DFT results

PBE+U predicts that HfMnCsF7 (Cmcm) has a volume of 16.3 Å³/atom.

DFT (r2SCAN) predicts that Ge2SeTe (P4/mmm) (at 1.5 GPa) has a volume of 23.9 Å³/atom.

EAM (force field) gives B11 TiAg (P4/nmm) a volume of 17.7 Å³/atom. As measured, TiAg (P4/mmm) has a volume of 17.17 Å³/atom (diffraction).

rev-vdW-DF2 predicts that PBr3 (P63) has a volume of 32.9 Å³/atom.